Computed values

- Li2AuAs (space group No. 194): r2SCAN calculated Eg 0.00 eV
- KCo2O3 (space group No. 9): r2SCAN+U+rVV10 density 4.08 g/cm³, energy relative to competing phases 30 meV atom⁻¹
- Lu2Mo2O7 (space group No. 88): r2SCAN+U magnetization M 0.36 μ_B/atom
- Cs3Sn2O3Br (space group No. 164): r2SCAN+rVV10 formation energy per atom -1.71 eV/atom
- Th3P4-type Gd3S4: r2SCAN density 6.72 g/cm³, energy relative to competing phases 55 meV atom⁻¹, cohesive energy Ec 5.69 eV/atom, total density of states (TDOS) at EF 0.83 per eV per atom
- TlZn2GaTe4 (space group No. 40): r2SCAN cell volume per atom 31.8 Å³/atom
- TlBa2BiO6 (space group No. 225): r2SCAN bulk modulus B0 120 GPa
- Lu2U3O10 (space group No. 2): r2SCAN magnetization M 0.27 μ_B/atom
- Mn2SnS4 (space group No. 65): r2SCAN formation energy per atom -0.83 eV/atom
- AcMgPTe (space group No. 14): r2SCAN calculated Eg 1.02 eV
- TlGdTe2 (space group No. 166): r2SCAN cell volume per atom 35.5 Å³/atom
- LuZrAs (space group No. 129): PBE density 8.78 g/cm³, cohesive energy Ec 5.37 eV/atom, total density of states (TDOS) at EF 0.95 per eV per atom
- PtZn (space group Pm-3m): PBE density 14.83 g/cm³, cohesive energy Ec 3.83 eV/atom, total density of states (TDOS) at EF 0.50 per eV per atom
- MnSnI4 (space group No. 12): r2SCAN+U+rVV10 density 5.02 g/cm³, energy relative to competing phases 16 meV atom⁻¹
- YHfSi (space group No. 139): r2SCAN magnetization M 0.37 μ_B/atom
- TlLaBr6 (space group No. 146): r2SCAN+rVV10 calculated difference between the minimum direct gap and the fundamental band gap of the freestanding monolayer 0.04 eV, isolated-layer ionization energy IE (work function if metallic) 7.80 eV, work function difference ΔΦ between the two faces of a free-standing layer 0.00 eV, calculated band gap increase from bulk to freestanding monolayer 0.19 eV, net sheet magnetisation of a free-standing layer 0 μB per nm²
- TiVIn2 (space group No. 123): r2SCAN cell volume per atom 18.7 Å³/atom
- Mo3SeS3 (space group No. 148): r2SCAN+rVV10 cell volume per atom 19.1 Å³/atom
- Gd3TlN (space group No. 221): r2SCAN largest site-resolved magnetic moment 7.02 μ_B, μ_0M_s 2.21 T, magnitude of the spin polarization at the Fermi level 63 %, energy change from FM to the most stable non-FM ordering 12 meV per magnetic atom
- IrSeBr (space group No. 59): r2SCAN+rVV10 formation energy per atom -0.34 eV/atom
- RbAuBr3 (space group No. 139): r2SCAN+rVV10 cell volume per atom 32.3 Å³/atom; vs experimental value: RbAuBr3 (C2/m): volume 33.93 Å³/atom (diffraction)
- Na3Pb5 (space group I4122): r2SCAN formation energy per atom -0.19 eV/atom
- KNiBrCl2 (space group P4/mmm): r2SCAN+rVV10 magnetization M 0.00 μ_B/atom
- uranium arsenide (space group No. 166): PBE largest site-resolved magnetic moment 2.01 μ_B, μ_0M_s 0.00 T, magnitude of the spin polarization at the Fermi level 0.0 %, energy change from FM to the most stable non-FM ordering -23 meV per magnetic atom; vs experimental value: UAs (Fm-3m): ordered moment 2.25 μB (for U, low-temperature ordered state)
- ilmenite-type zinc metatitanate (space group No. 148): r2SCAN density 5.20 g/cm³, energy relative to competing phases 9 meV atom⁻¹, cohesive energy Ec 5.59 eV/atom; vs experimental value: density 5.12 g/cm³ (298 K)
- Sc4Hf3Os5 (space group No. 156): r2SCAN cell volume per atom 17.6 Å³/atom
- MnFePd2Pt (space group No. 141): r2SCAN formation energy per atom -0.35 eV/atom
- α-lanthanum metaborate, ISPIN = 1: PBE calculated Eg 4.57 eV
- V6ReHg (space group Pm-3): r2SCAN formation energy per atom -0.03 eV/atom
- Tb5O4(SeO3)2Cl3 (space group No. 12): HSE06 formation energy per atom -2.70 eV/atom
- Ni2Fe(CN)6 (space group No. 162): r2SCAN+rVV10 cell volume per atom 12.0 Å³/atom
- Rb2Mn3F12 (space group No. 12): PBE cell volume per atom 17.5 Å³/atom